DFT results

TaNbCo6Al4 in I4/mmm, -2.25% biaxial strain in the (001) plane, other dimensions held
functional: r2SCAN+rVV10
density of states N(E) averaged over approximately E$_F$ ± 0.4 eV: 0.439 states/eV per atom
energy relative to the unstrained structure: 20.36 meV/atom
average in-plane normal stress (+ tensile, − compressive): -12.55 GPa

tetragonal InMg$_2$Y$_3$ in P4/mmm, no. 123
functional: PET-OMAD-S (machine-learned potential)
second-order elastic constant C$_{44}$: 42.76 GPa
ν$_{VRH}$: 0.307
v$_L$ (polycrystal): 4.018 km/s
S-wave velocity of the polycrystalline material: 2.122 km/s
Debye temperature from elastic constants: 238.0 K

TlIn3H4S4 in P1
functional: MACE-MPA-0+D3(BJ) (machine-learned potential)
min. optical phonon freq. at Γ (imag. as negative): 39.98 cm^-1

cubic CsN$_4$RbV$_2$ in F-43m, no. 216, -1% uniaxial strain along [110]
functional: LDA
energy relative to the unstrained structure: 0.616 meV/atom
uniaxial stress (+ tensile, − compressive): -1.139 GPa

orthorhombic MoV in Cmmm, no. 65
functional: vdW-DF-cx
cell volume per atom: 14 Å3/atom

monoclinic Cu$_3$Ni$_2$ in C2/m, no. 12
functional: GGA-PBEsol
cell volume per atom: 11 Å3/atom

Zr2Si in I4/mcm, -1.6% biaxial strain in the (001) plane
functional: SCAN
density of states N(E) averaged over approximately E$_F$ ± 0.2 eV: 0.498 states/eV per atom

Hf3TiN4Br4 in Pm
functional: rVV10
m$_e$*: 1.28 mₑ

La2Pd2SiAs in P-6m2, at 2 GPa
functional: GGA-PBEsol
density of states N(E) averaged over approximately E$_F$ ± 0.2 eV: 0.587 states/eV per atom

rock salt magnesium telluride
functional: r²SCAN
heat of formation: -1.0 eV atom⁻¹
observed: MgTe (wurtzite (B4), P63mc): formation enthalpy = -208 kJ/mol (298 K)

AuCd in R-3m
functional: r²SCAN
cell volume per atom: 19 Å3/atom
observed: AuCd (Pm-3m): volume = 18.30 Å³/atom (diffraction)

orthorhombic IrNb$_5$ in Cmmm, no. 65
functional: GGA-PBEsol
min. optical phonon freq. at Γ (imag. as negative): 130.6 cm^-1

orthorhombic Cd$_2$MgSe$_2$Te in Imm2, no. 44
functional: PET-OMat-S (machine-learned potential)
lattice thermal conductivity at 300 K, averaged over x, y and z: 5.002 W m-1 K-1
orientation-averaged phonon thermal conductivity at 300 K for isotopically pure material: 5.112 W m-1 K-1

rhombohedral As$_2$Ga$_4$InSb$_3$ in R3m, no. 160
functional: PET-OMat-S (machine-learned potential)
second-order elastic constant C$_{44}$: 25.04 GPa
ν$_{VRH}$: 0.250
Vickers hardness H$_V$ from an empirical formula: 4.274 GPa
v$_L$ (polycrystal): 4.018 km/s
S-wave velocity of the polycrystalline material: 2.319 km/s
Debye temperature from elastic constants: 250.4 K

Nb5Ga in P2/m, -1.5% uniaxial strain along [100]
functional: r²SCAN
remark: without LO-TO splitting
highest phonon wavenumber at q = 0 (without LO–TO splitting): 244 cm^-1

rhombohedral Mg$_7$Se$_6$Te in R3m, no. 160
functional: HSE06
computed E$_g$^dir: 2.353 eV
m$_h$* (harmonic average over directions): 0.505 mₑ

rhombohedral N$_3$WY in R3c, no. 161, at 5 GPa
functional: GGA-PBEsol
computed E$_g$^dir: 1.531 eV

monoclinic O$_4$Sc$_3$Y$_5$ in C2, no. 5
functional: MACE-MPA-0 (machine-learned potential)
cell volume per atom: 18 Å3/atom

CdPb3Sn2S6 in Pm
functional: GGA-PBEsol
mass density: 6.665 g/cc
mean NN distance: 2.784 Å
lattice constant a: 5.829 Å
lattice parameter b: 4.062 Å
length of lattice vector c: 12.24 Å
lattice angle β of the conventional cell: 90.26 °

tetragonal PtZn in P4/nmm, no. 129
functional: PET-MAD-S 1.6 (machine-learned potential)
heat of formation: -0.4 eV atom⁻¹

Ta2VC in P63/mmc
functional: SevenNet-0 (machine-learned potential)
cell volume per atom: 14 Å3/atom

rhombohedral Ba$_2$O$_9$SrW$_2$ in R-3m, no. 166
functional: GGA-PBEsol
min. optical phonon freq. at Γ (imag. as negative): 17.15 cm^-1
average high-frequency dielectric constant: 4.937
mean long-wavelength refractive index: 2.222
double refraction (n$_e$ − n$_o$): -0.139

tetragonal Co$_8$W in I4/mmm, no. 139
functional: PBEsol+DMFT
highest long-lived on-site d-electron moment in the paramagnetic (PM) phase: 0.461 μB
largest equal-time local magnetic moment of any d shell: 1.532 μB
quasiparticle mass renormalisation: 1.785

Zn5NiO6 in C2/m, +4.5% shear strain between [100] and [010]
functional: WC
largest local magnetic moment (spin contribution): 1.535 μB